Calculated properties

ScZnLuTe₄ in C2/m, no. 12; HSE06; theoretical minimum direct energy gap 1.16 eV
orthorhombic TaLaO₄; HSE06; theoretical bandgap 4.95 eV
LiMnRuBr6 in P312; HSE06; E_g (HSE06) 1.66 eV
TiH3 in P63/mmc; r2SCAN; volume per atom 6.0 Å³ per atom
VTiMn₂O₆ in P1, no. 1; r²SCAN+U; crystallographic density D_x 4.70 g/cm3; energy relative to the most stable decomposition products 13 meV atom⁻¹
Au₅Lu₄Ca in Cmcm, no. 63; r2SCAN; volume per atom 22.8 Å³ per atom
RuTb₂S₄ in Pbam, no. 55; r2SCAN; crystallographic density D_x 6.48 g/cm3; energy relative to the most stable decomposition products 162 meV atom⁻¹
B₂O₃-I, no spin; r²SCAN+rVV10; volume per atom 8.9 Å³ per atom [lab value: B2O3 (P3121): volume 9.05 Å³/atom (diffraction)]
Cu₂NaO₂ in Pnma, no. 62; r²SCAN+rVV10; formation enthalpy -1.02 eV per atom
SnTl₄Te₃ in I4/mcm, no. 140; PBE; crystallographic density D_x 8.20 g/cm3; energy relative to the most stable decomposition products 6 meV atom⁻¹; cohesion energy 2.60 eV per atom; DOS at E_F 0.003 per eV per atom [lab value: density 8.65 g/cm³ (tetragonal, calculated from lattice parameters, X-ray density)]
PdFeLi₂O₄ in P1̄, no. 2; r2SCAN; largest local moment 3.88 Bohr magnetons; saturation magnetization 0.00 T; min(E_non-FM) − E_FM -24 meV per magnetic atom
RuFeO₄ in I4₁md, no. 109; r2SCAN; crystallographic density D_x 5.92 g/cm3; energy relative to the most stable decomposition products -10 meV atom⁻¹; cohesion energy 5.05 eV per atom
Zr2Fe in I4/mcm; PBE; volume per atom 18.7 Å³ per atom [lab value: volume 19.01 Å³/atom (diffraction)]
CoSr₂O₂Cl₂ in I4/mmm, no. 139; r²SCAN+U+rVV10; net magnetic moment μ 0.00 Bohr magnetons per atom
NiLi₂Si in P4/nmm, no. 129; r2SCAN; net magnetic moment μ 0.00 Bohr magnetons per atom
S₁₈Cl₂ in C2, no. 5; r²SCAN+D4; formation enthalpy 0.00 eV per atom
AlPtTh in P6̄2m, no. 189; r2SCAN; net magnetic moment μ 0.00 Bohr magnetons per atom
AlFeTc₂ in Fm3̄m, no. 225; PBE; volume per atom 13.6 Å³ per atom
Rb2PdICl5 in I4mm; HSE06; theoretical bandgap 1.61 eV
GdFeB4 in Cmmm; r2SCAN; E 415 GPa
Zn₂NaKP₂ in P3̄m1, no. 164; r2SCAN; theoretical bandgap 1.48 eV
Al₄IrEuSi₂ in P4/mmm, no. 123; r2SCAN; formation enthalpy -0.66 eV per atom
Tc₂LaKO₆ in Cmcm, no. 63; r2SCAN; crystallographic density D_x 6.29 g/cm3; energy relative to the most stable decomposition products 8 meV atom⁻¹; cohesion energy 5.75 eV per atom
Ti₃ZrSi₈ in Pmm2, no. 25; r2SCAN; net magnetic moment μ 0.00 Bohr magnetons per atom